Computed values

According to DFT (PBEsol), Fe in Fm-3m, no. 225 has a c12 of 222.8 GPa and a c44 of 261.6 GPa.
At the DFT-LDA level, Ni in Fm-3m shows a c12 of 210.0 GPa, a c44 of 161.7 GPa and a largest on-site spin moment of 0.596 μB. When Ni (Fm-3m) is measured, the C12 is 147.3 GPa (fcc), the C44 is 122 GPa (single crystal, 298 K, zero magnetic field) and the ordered moment is 0.6 μB (for Ni, reduced to saturation at 0 K).